Calculated properties

When the W_{Ti} defect (12-fold site) in Mn1 P2 Ti6 in P31m (1 in 18) is calculated with r2SCAN+rVV10+SOC, the density of states within about 0.4 eV of the Fermi level is 0.900 states/eV per atom.

We ran DFT-r2SCAN on Li3Al2GaS6 in Cm and found that its formation energy is -1.26 eV/atom.

We ran LAK on Ba1 O4 Te1 (001) in P2₁/c (20.3 Å film) (remark: doubtful: it includes the strain energy of another functional's geometry) and found that its surface energy is 0.54 J/m2.

When the Ni_{Cu} defect in chalcopyrite CuInTe₂ (1 in 10) is calculated with r2SCAN+rVV10, the net spin moment of the cell is 1 μB and the largest spin moment on one atom is 0.784 μB.

We ran DFT-PBEsol on antiperovskite Co₃AlC and found that its density of states within about 0.4 eV of the Fermi level is 0.711 states/eV per atom.

We ran DFT (LDA) on Ag1 Cu1 Mg4 (100) in I422 (6.5 Å film) (remark: doubtful) and found that its density of states within about 0.2 eV of the Fermi level is 0.429 states/eV per atom.

We ran DFT-PBEsol on Al2 N1 P1 in Pmc2₁ and found that its volume is 14.7 Å³/atom.

When SrMnSb2 in P4/nmm is calculated with DFT-HSE06 (remark: not the ground state), the density of states within about 0.2 eV of the Fermi level is 0.303 states/eV per atom, the spin polarisation near the Fermi level is -6.06 % and the largest spin moment on one atom is 4.394 μB. Measurements on SrMnSb2 (orthorhombic Pnma) find an ordered moment of 3.8 μB (for Mn, neutron diffraction).

We ran DFT-PBEsol on Au1 Si1 Y1 (001) in Pnma (3.9 Å film) (remark: doubtful) and found that its density of states within about 0.2 eV of the Fermi level is 0.552 states/eV per atom.

When a sheet of Ti2STe3 in Pm (1 layer) is calculated with HSE06+D3(BJ) (remark: doubtful: it includes the strain energy of another functional's geometry), the formation energy is -0.82 eV/atom.

We ran DFT-HSE06 on PbFCl-type BaFI (100) (9.2 Å film) and found that its ionization energy is 5.88 eV.

When Cu1 Mg1 Sc1 Zn1 in F-43m is calculated with DFT-r2SCAN, the density of states within about 0.2 eV of the Fermi level is 0.498 states/eV per atom and the mean Fermi velocity is 5.632 10⁵ m/s.

When As2 Bi1 Sn4 in C2/m is calculated with DFT-HSE06, the calculated band gap is 0.00 eV.

When the Fe_{Cu} defect (site 1 of 2) in Cu3 Si1 in Pmmn (1 in 24) is calculated with vdW-DF2 (remark: doubtful: the result may owe much to the strain of another method's geometry), the net spin moment of the cell is 1.146 μB and the largest spin moment on one atom is 1.220 μB.

When ordered Mg₀.₄Zn₀.₆S₀.₈Te₀.₂ (11-20) in R3m (5.9 Å film) is calculated with N12, the electron affinity is 3.06 eV.

We ran r2SCAN+rVV10 on the Si_{Ga} defect (next to 4 As) in Al4 As5 Ga2 Sb1 in R3 (1 in 8) (remark: doubtful) and found that its substitution energy is 1.78 eV.